First-principles data

| crystal | space group | experiment | method | cell volume per atom [Å3/atom] |
|---|---|---|---|---|
| CsTe4 | P21/c | - | r²SCANh | 43 |
| α-ZnCl2 | - | ZnCl2 (P21/c): volume 25.10 Å³/atom (diffraction) | r²SCAN | 26 |
| CaCdTe2 | I-42d | - | r²SCAN+rVV10 | 39 |
| tetragonal PbY2O2 | No. 139 | - | r²SCAN | 21 |